| compound | space group | system | functional | remark | theoretical band gap Eg [eV] | experimental value |
|---|---|---|---|---|---|---|
| MgCd4Hg3Te8 | #156 | - | HISS | - | 1.06 | - |
| Ti3Mo3SnGe | R3 | - | HSE06 | - | 0.00 | - |
| AcLuTe3 | Cmcm | - | r2SCAN+rVV10 | - | 0.42 | - |
| orthorhombic LaScO3 | Pnma | - | rMS-RPBEl | - | 4.39 | band gap 6.0 eV (onset of optical conductivity) |
| SrZrN2 | P4/nmm | - | LDA | - | 1.21 | - |
| Mg2ZnCdHf2O8 | #44 | - | PBEsol | - | 2.95 | - |
| MgZnO2 | #123 | +1.5% [110] uniaxial strain | HSE06 | - | 3.25 | Mg0.5Zn0.5O (alloy): band gap 4.5 eV (film, metastable solid solution) |
| In2PAs | #115 | - | LDA | doubtful: the gap is so narrow that the bands may be crossed or inverted | 0.08 | - |